Simulation summary

compound & space group & case & method & remark & result & lab value \\
\hline
Na$_{4}$NbB$_{3}$N$_{6}$ & Im$\bar{3}$m & - & DFT-r2SCAN & - & formation energy per atom -0.84 eV atom⁻¹ & - \\
Ga(CO$_{3}$)F & P2$_{1}$/c & - & r2SCAN+rVV10 & - & average volume per atom 9.7 Å^3/atom & - \\
SnCl2 & Fm-3m & - & DFT-r2SCAN & - & mass density 3.82 g/cm^3; ΔE vs. competing phases 69 meV atom⁻¹; atomisation energy per atom 3.03 eV atom⁻¹ & SnCl2 (Pnma): density = 3.9 g/cm³ (298 K), cohesive energy = 217 kcal/mol, or 3.14 eV per atom (298 K) \\
elemental bismuth (Bi) & I$\bar{4}$3d & ISPIN = 1 & r2SCAN+rVV10 & - & mass density 11.03 g/cm^3; atomisation energy per atom 2.39 eV atom⁻¹; N(E$_{F}$) 0.583 per eV per atom & Bi (R-3m): cohesive energy = 2.16 eV per atom; Bi (phase not stated): density = 9.8 g/cm³ (solid phase) \\
SrMoSiO6 & P2/c & no spin & DFT-r2SCAN & - & average volume per atom 14.2 Å^3/atom & - \\
AgMnSbO$_{4}$F$_{2}$ & P$\bar{1}$ & - & r2SCAN+U+rVV10 & the magnetic order is undecided & magnetic moment 0.33 Bohr magnetons per atom & - \\
Fe4Os & Fmmm & - & OFR2 & - & formation energy per atom 0.14 eV atom⁻¹ & - \\
BeSiP2 & I-42d & - & DFT-r2SCAN & - & theoretical bandgap energy 1.46 eV & - \\
Y2Fe3RhGe4 & P-4m2 & - & DFT-r2SCAN & - & formation energy per atom -0.56 eV atom⁻¹ & - \\
TaSn & P6/mmm & - & DFT-r2SCAN & - & average volume per atom 23.0 Å^3/atom & - \\
FeB2 & P21/m & - & DFT-r2SCAN & the magnetic order is undecided & magnetic moment 0.00 Bohr magnetons per atom & - \\
BaLaNiRuO$_{6}$ & R3 & - & DFT-HSE06 & - & theoretical bandgap energy 2.70 eV & - \\
Ca$_{3}$AsP & Ibca & - & DFT-r2SCAN & - & magnetic moment 0.00 Bohr magnetons per atom & - \\
2H-NbS2 & P63/mmc & - & DFT-HSE06 & - & theoretical bandgap energy 0.53 eV & band gap = 0 eV (a metal, no gap) \\
Zn$_{11}$Sn$_{3}$Ge$_{4}$Sb$_{2}$Te$_{10}$ & P3m1 & - & r2SCAN+rVV10 & - & formation energy per atom -0.34 eV atom⁻¹ & - \\
Cr$_{2}$Ru$_{3}$Al(11$\bar{2}$0) slab & P$\bar{3}$m1 & - & DFT-PBEsol & - & E$_{vac}$ − E$_{F}$ 4.96 eV & - \\
foordite (tin niobate) & - & - & DFT-HSE06 & - & theoretical bandgap energy 2.50 eV & optical gap = 2.33 eV (roughly, with about 2.45 eV in most powders from a flux, at an unstated temperature, by diffuse reflectance) \\
Ga$_{2}$V$_{5}$S$_{8}$(012) slab & P1 & - & DFT-r2SCAN & - & γ$_{surf}$ 0.68 J m-2 & - \\
Cu$_{2}$Ga$_{2}$TaSe$_{5}$ & P1 & - & r2SCAN+rVV10 & - & average volume per atom 21.1 Å^3/atom & - \\
VRu$_{2}$B & P2$_{1}$/m & - & DFT-r2SCAN & - & magnetic moment 0.00 Bohr magnetons per atom & - \\
NbNiC & P4/mmm & - & DFT-PBEsol & the magnetic order is undecided & maximum atomic magnetic moment μ$_{max}$ 0.31 μ_B; spontaneous magnetization 0.00 T; abs(P(E$_{F}$)) 0.00 %; magnetic energy difference ΔE = E$_{other}$ − E$_{FM}$ (lowest-energy other order) -1 meV per magnetic atom & - \\
V$_{9}$InSn$_{2}$ & P4$_{2}$/mmc & - & PBEsol+DMFT at 600 K with a fixed double counting, paramagnetic & - & DMFT spectral gap in the paramagnetic state 0.0 eV; mass renormalisation factor within DMFT 1.58; coefficient of the T-linear electronic heat capacity per formula unit in DMFT 88.0 mJ/(mol K²); largest DMFT instantaneous on-site magnetic moment (z component) 2.05 μ_B; maximum persistent local magnetic moment along one axis in the paramagnetic state (DMFT) 0.61 μ_B & - \\
ScPtGe$_{2}$As$_{5}$ & P1 & - & r2SCAN+rVV10 & - & average volume per atom 21.7 Å^3/atom & - \\
YTiGe & Pnma & - & DFT-PBEsol & - & formation energy per atom -0.69 eV atom⁻¹ & - \\